We ran GGA-PBEsol on KMgBiI6 (space group P312) (remark: without LO-TO splitting) and found that its ω$_{max}$(Γ) is 210 cm⁻¹.

We ran MACE-MPA-0 (machine-learned potential) on Ti4NbCN4 (space group R3m) (remark: without LO-TO splitting) and found that its ω$_{max}$(Γ) is 636 cm⁻¹.

We ran PET-OMat-S (machine-learned potential) on V9W4 (space group R-3m) (remark: without LO-TO splitting) and found that its ω$_{max}$(Γ) is 414 cm⁻¹.

When Nb$_{2}$VW (space group #123) is calculated with GGA-PBEsol (remark: without LO-TO splitting), the ω$_{max}$(Γ) is 265 cm⁻¹.

We ran PET-OMat-S (machine-learned potential) on Ba$_{2}$SnBi$_{5}$ (space group #107) (remark: without LO-TO splitting) and found that its ω$_{max}$(Γ) is 104 cm⁻¹.

We ran PET-OMat-S (machine-learned potential) on Nb$_{3}$WAl$_{2}$C$_{2}$ (space group #156) (remark: without LO-TO splitting) and found that its ω$_{max}$(Γ) is 627 cm⁻¹.

We ran BEEF-vdW on Sr$_{2}$CdSeO$_{6}$ (space group #225) (remark: without LO-TO splitting) and found that its ω$_{max}$(Γ) is 697 cm⁻¹.

We ran PET-OMAD-S (machine-learned potential) on InGa$_{3}$N$_{3}$Sb (space group #156) (remark: without LO-TO splitting) and found that its ω$_{max}$(Γ) is 629 cm⁻¹.

We ran WC on Ba$_{2}$In (space group #189) (remark: without LO-TO splitting) and found that its ω$_{max}$(Γ) is 113 cm⁻¹.

When PdPtGe (space group #186) is calculated with MACE-MPA-0 (machine-learned potential) (remark: without LO-TO splitting), the ω$_{max}$(Γ) is 209 cm⁻¹.

When NpAl3 (space group Pm-3m) (+3% uniaxial strain along [110]) is calculated with SevenNet-0 (machine-learned potential) (remark: not the ground state; without LO-TO splitting), the ω$_{max}$(Γ) is 223 cm⁻¹.

We ran EAM (force field) on Fe6Pd5Ni (space group Immm) (remark: without LO-TO splitting) and found that its ω$_{max}$(Γ) is 247 cm⁻¹.

When Ti$_{2}$FeIr$_{2}$PdAl$_{2}$ (space group #115) is calculated with HSE (remark: without LO-TO splitting), the ω$_{max}$(Γ) is 373 cm⁻¹.

We ran r²SCAN+D3(BJ) on C$_{5}$FeO$_{5}$ (space group #15) (at 4.5 GPa) (remark: without LO-TO splitting) and found that its ω$_{max}$(Γ) is 2183 cm⁻¹. Experimentally, C5FeO5 (C2/c) at ambient pressure has a highest zone-centre phonon of 2116 cm⁻¹ (120 K, Raman spectroscopy).

We ran HSE06+D3 on XeF$_{4}$ (space group #87) (at 8 GPa) (remark: without LO-TO splitting) and found that its ω$_{max}$(Γ) is 586 cm⁻¹.

When TaIr$_{2}$ (space group #181) is calculated with PET-MAD-S 1.6 (machine-learned potential) (remark: without LO-TO splitting), the ω$_{max}$(Γ) is 189 cm⁻¹.

When La$_{3}$SiN (space group #63) is calculated with MACE-MPA-0 (machine-learned potential) (remark: doubtful: it relaxed to a cell whose proportions differ from the given one's by over 8%; without LO-TO splitting), the ω$_{max}$(Γ) is 274 cm⁻¹.

We ran GGA-PBEsol on AuNi$_{2}$IO$_{6}$ (space group #146) (remark: without LO-TO splitting) and found that its ω$_{max}$(Γ) is 512 cm⁻¹.

We ran SevenNet-0 (machine-learned potential) on SnSi$_{7}$ (space group #115) (lattice parameters set to GeSi$_{7}$ values) (remark: without LO-TO splitting) and found that its ω$_{max}$(Γ) is 451 cm⁻¹.

When CsKPdSi$_{2}$ (space group #187) is calculated with LDA (remark: without LO-TO splitting), the ω$_{max}$(Γ) is 667 cm⁻¹.

When Ag$_{5}$Zn$_{3}$ (space group #10) is calculated with GGA-PBEsol (remark: without LO-TO splitting), the ω$_{max}$(Γ) is 186 cm⁻¹.

We ran SevenNet-0+D3(BJ) (machine-learned potential) on CO2 (space group P42/mnm) (remark: without LO-TO splitting) and found that its ω$_{max}$(Γ) is 2311 cm⁻¹. In the lab, CO2 (alpha-CO2 (cubic), Pa-3) shows a highest zone-centre phonon of 2344 cm⁻¹ (film, 65 K, infrared transmission spectroscopy).

We ran SevenNet-l3i5 (machine-learned potential) on Nb$_{2}$TiTa$_{2}$C$_{5}$ (space group #160) (remark: without LO-TO splitting) and found that its ω$_{max}$(Γ) is 647 cm⁻¹.

When In$_{2}$PAs (space group #166) is calculated with PET-OMat-S+D3(BJ) (machine-learned potential) (remark: without LO-TO splitting), the ω$_{max}$(Γ) is 359 cm⁻¹.

We ran GGA-PBEsol on β-brass (CuZn) (space group #221) (remark: without LO-TO splitting) and found that its ω$_{max}$(Γ) is 210 cm⁻¹.

We ran PET-OMAD-S (machine-learned potential) on Sn$_{2}$Ge$_{2}$Pb$_{3}$ (space group #160) (remark: without LO-TO splitting) and found that its ω$_{max}$(Γ) is 224 cm⁻¹.

When Pd$_{3}$Cu$_{2}$ (space group #166) is calculated with GGA-PBEsol (remark: without LO-TO splitting), the ω$_{max}$(Γ) is 250 cm⁻¹.

We ran GFN1-xTB (tight binding) on WTiSe4 (space group Cmmm) (remark: without LO-TO splitting) and found that its ω$_{max}$(Γ) is 262 cm⁻¹.

When WMo15 (space group Pm-3m) is calculated with GGA-PBEsol (remark: without LO-TO splitting), the ω$_{max}$(Γ) is 268 cm⁻¹.

We ran PET-OMAD-S+D3(BJ) (machine-learned potential) on HgZn3Te4 (space group I-42m) (remark: without LO-TO splitting) and found that its ω$_{max}$(Γ) is 206 cm⁻¹.

We ran r²SCAN on Y$_{2}$O$_{2}$Te (space group #139) (+2% biaxial (110) strain at constant perpendicular cell length) (remark: without LO-TO splitting) and found that its ω$_{max}$(Γ) is 510 cm⁻¹.

We ran GGA-PBEsol on Fe$_{4}$TiSi$_{3}$ (space group #123) (remark: without LO-TO splitting) and found that its ω$_{max}$(Γ) is 477 cm⁻¹.